Calculated properties

ordered Sc$_{0.5}$Ga$_{0.5}$N (space group R-3m) / PET-OMat-S+D3(BJ) (machine-learned potential) / E$_{f}$: -1.1 eV/atom
WTa$_{5}$Cr$_{2}$N$_{8}$ (space group C2/m) / MACE-MPA-0 (machine-learned potential) / wavenumber of the lowest-lying optical phonon at the Brillouin zone centre (negative if imaginary): 63.91 1/cm
SnZnO$_{2}$ (space group R-3m), P = 12 GPa / LDA / density of states within about 0.2 eV of the Fermi energy: 0.131 states/eV per atom
AlBN2 (space group P-3m1) / LDA / volume: 12 Å3/atom
CuNi$_{2}$O$_{4}$ (space group Fd-3m), (001) in-plane biaxial strain of -0.8% / PW91 / theoretical bandgap energy: 0.0 eV
NiW$_{3}$ (space group Fm-3m), fixed TaW$_{3}$ cell / LDA / maximum local spin moment: 0.000 Bohr magnetons
ScIn$_{2}$GaN$_{4}$ (space group P3m1), (0001) in-plane biaxial strain of -2.4% / HSE / theoretical E$_{g}$ (direct): 1.855 eV
cubic Ba$_{2}$BiSbO$_{6}$, uniaxially strained by -1% along [111] / GGA-PBE / volume: 16 Å3/atom; vs lab value: unstrained Ba2BiSbO6 (Fm-3m): volume = 15.79 Å³/atom (diffraction)